formula; symmetry; system; theory; remark; computed band gap [eV]; measured
In2CuCl2Br2; I4/mmm, tetragonal; -; PBEsol+DMFT; -; 0.00; -
LiAlSe2; I-42d; -; sX-LDA; -; 3.54; LiAlSe2 (Pna21): band gap = 3.6 eV (powder, optical band gap)
Rb2AuCuTe2; -; (100) film, about 8 Å thick (on the ordered crystal's own axes), with K for the outermost Rb; HISS; -; 2.40; -
calcium zinc phosphide (CaZnP); C2/m, monoclinic; (110) facet, 3.7 Å film; HSEsol; -; 1.12; -
K2Na2OBr2; I4/mmm, tetragonal; -; PBEsol; -; 1.14; -
CuPSe; Pnma, orthorhombic; (001) facet, 8.0 Å film; HSE06; -; 0.00; -
TiGeN2O; Cc, monoclinic; (010) facet, 9.0 Å film; HISS; -; 3.77; -
intermetallic RuPt; R-3m, rhombohedral; (11-20) facet, 6.8 Å film; r2SCAN; -; 0.00; -
Ir3Co4; P-1; (001) surface, 11.6 Å film; PBEsol; -; 0.00; -
SnGeSeTe; R3m; (11-20) surface, 4.2 Å film; HSE06@PBE; -; 1.37; -
Ti2C; P-3m1; -; sX-LDA; -; 0.00; -
ordered Hf0.5Zr0.5Nb2Al4; P4/mmm, tetragonal; -; LDA; -; 0.00; -
intermetallic MgScCu2; Fm-3m, cubic; (110) facet, 6.7 Å film; HSEsol; -; 0.00; -
calcium bismuth fluoride (CaBi2F8); -; (100) film, about 8 Å thick (on the ordered crystal's own axes), with Cl for the outermost F; HSE06; -; 1.73; -
intermetallic Fe2Co3Pt5; P4/mmm, tetragonal; (110) facet, 3.8 Å film; HSE06; -; 0.00; -
intermetallic Ba4Au3; -; (10-11) film, about 9 Å thick; HSE06; -; 0.00; -
indium aluminum nitride (InAl2N3); Imm2, orthorhombic; (010) facet, 14.6 Å film; PBEsol; -; 1.43; -
RhAsS; Pca21, orthorhombic; (010) facet, 17.3 Å film; HSE06; -; 0.79; bulk RhAsS (phase not stated): band gap = 1.2 eV
Mg3Hf2; R-3m; (11-20) surface, 11.1 Å film; r2SCAN+SOC; -; 0.00; -
intermetallic Rh4Ni; I4/mmm, tetragonal; -; HSE12s; -; 0.00; -
intermetallic ZnAl; P4/mmm, tetragonal; -; rev-vdW-DF2; -; 0.00; -
mercury vanadium oxide (HgVO3); P-1, triclinic; -; r2SCAN+D3(BJ); -; 2.03; -
intermetallic V3Ir; Fm-3m, cubic; (110) facet, 4.2 Å film; optB88-vdW; -; 0.00; bulk V3Ir (A15, Pm-3n): band gap = 0 eV (a metal, no gap)
intermetallic Ti8Ta6Al; R-3, rhombohedral; (10-11) facet, 11.8 Å film; HSE06; -; 0.00; -
intermetallic Zn7Al; I4/mmm, tetragonal; (100) facet, 9.7 Å film; HISS; -; 0.00; -
calcium gold arsenide (CaAuAs); P63mc, hexagonal; (11-20) facet, 4.4 Å film; HSE06; -; 1.05; -
ordered In0.2Al0.8As0.6Sb0.4; Imm2, orthorhombic; (010) facet, 8.4 Å film; HSE12s; -; 1.32; -
V3Se2S2; Cm, monoclinic; -; HSE06; doubtful; 0.00; -
Mg2ZnO3; P2/m; -; PBEsol+D3(BJ); -; 2.58; -
intermetallic FePt8; -; (100) film, about 8 Å thick ({110} on the underlying cubic axes), with Pd for the outermost Pt; r2SCAN; -; 0.00; -
vanadium tantalum carbide (VTaC2); -; (100) film, about 13 Å thick; r2SCAN; -; 0.00; -
cesium bromide (CsBr); P63/mmc, hexagonal; (11-20) facet, 12.4 Å film; HSE12; -; 4.98; bulk CsBr (Pm-3m): band gap = 7.5 eV (mean value)